| formula | space group | case | method | remark | ΔEf [eV per atom] | experiment |
|---|---|---|---|---|---|---|
| TiGeO4 | F-43m, No. 216 | - | MACE-MPA-0 (machine-learned potential) | - | -2.46 | - |
| tetragonal HfO2 | - | - | LDA | doubtful: it includes the strain energy of another functional's geometry | -3.94 | HfO2 (phase not stated): formation enthalpy -266 kcal/mol, or -3.84 eV/atom (298 K) |
| HfGeO4 | Cmmm, No. 65 | - | MS2 | doubtful: it includes the strain energy of another functional's geometry | -2.69 | - |
| B20 MnSi | - | - | PET-OMat-S (machine-learned potential) | - | -0.49 | formation enthalpy -14.48 kcal/mol (298 K) |
| KBiZr2O6 | Amm2 | - | SevenNet-l3i5 (machine-learned potential) | - | -2.56 | - |
| Al2Ga3P5 | R3m, No. 160 | - | r2SCAN+rVV10 | doubtful: it includes the strain energy of another functional's geometry | -0.59 | - |
| TiHfO4 | P2_1/c, No. 14 | - | r2SCAN+D3(BJ)-ATM | - | -3.54 | TiHfO4 (orthorhombic alpha-PbO2 type, disordered, Pbcn): formation enthalpy -2034 kJ/mol (powder, 298 K, oxide-melt solution calorimetry with tabulated oxide enthalpies) |
| TiNi2Al | Fm-3m | - | PET-OMat-S (machine-learned potential) | - | -0.63 | - |
| Ca2TiNbO6 | P4/mmm | - | PBE | - | -2.96 | - |
| VW3S4Se4 | P3m1 | - | PBE+D3(BJ) | - | -0.77 | - |
| YLa3C | Pm-3m, No. 221 | - | LAK | doubtful: it includes the strain energy of another functional's geometry | 0.11 | - |
| HfTi2MnO6 | R3, No. 146 | - | LDA | doubtful: it includes the strain energy of another functional's geometry | -3.12 | - |
| SnSi2C3 | Cmc2_1, No. 36 | - | PBEsol | - | 0.09 | - |
| NbBiSr2Se6 | P4/mmm, No. 123 | - | PBE | - | -0.80 | - |
| WMoO5 | Amm2, No. 38 | - | r²SCAN | doubtful: it includes the strain energy of another functional's geometry | -2.15 | - |
| Ge2As2Te5 | P3m1, No. 156 | P3m1 order with 14% unlike pairs | rev-vdW-DF2 | - | -0.04 | - |
| beta-Si3N4 | P6_3/m, No. 176 | - | SevenNet-0+D3(BJ) (machine-learned potential) | - | -1.27 | formation enthalpy -828 kJ/mol (powder, 298.15 K, fluorine combustion calorimetry) |
| WNbTa2Se8 | P-1, No. 2 | - | PBEsol | - | -0.53 | - |
| calcite-type AlBO3 | R-3c | - | PBEsol | doubtful: it includes the strain energy of another functional's geometry | -2.82 | - |
| Zr2LaNaO6 | Amm2, No. 38 | - | r2SCAN+D3(BJ)-ATM | - | -3.46 | - |
| W2Se3Te | P2_1/m, No. 11 | - | PET-OMat-S+D3(BJ) (machine-learned potential) | - | -0.42 | - |
| TiZr2HfSe8 | Amm2, No. 38 | - | PBE | - | -1.17 | - |
| Al3CuNiCo | Cmcm, No. 63 | - | r²SCAN | - | -0.29 | - |
| HfGeCSi | P3m1 | - | rev-vdW-DF2 | doubtful: it includes the strain energy of another functional's geometry | -0.11 | - |
| TiHf3S8 | P-4m2, No. 115 | - | WC | doubtful: it includes the strain energy of another functional's geometry | -1.35 | - |
| SrAg4CTe | R3m | - | AM05 | - | 0.26 | - |
| Bi2Te | P4/nmm, No. 129 | - | LDA | - | 0.11 | - |
| SnCaLi2O4 | P-3m1, No. 164 | - | LDA | - | -2.30 | - |
| ScYO3 | R-3, No. 148 | - | LDA | - | -3.91 | - |
| SnNa2O3 | Cmcm, No. 63 | - | PBEsol | - | -1.66 | SnNa2O3 (phase not stated): formation enthalpy -276 kcal/mol (298 K) |
| Ag2Ru | Fm-3m, No. 225 | - | PBE | - | 1.05 | - |
| SrCd4S5 | R-3m | - | PBEsol | - | -0.84 | - |